Calculated properties

Crystal	Symmetry	Theory	Result	lab value
rhenium tetraboride	P6$_3$/mmc, hexagonal	r²SCAN+rVV10	lattice constant a 2.924 Å; lattice constant c 10.776 Å	a = 2.93, c = 10.815 Å (hexagonal, puckered boron layers linked by B2 dumbbells, 300 K, synchrotron powder XRD)
antifluorite lithium oxide	-	r²SCAN+rVV10	elastic constant C33 221 GPa; elastic constant C44 65.1 GPa; elastic constant C66 65.1 GPa	C44 59 GPa (300 K, inelastic neutron scattering)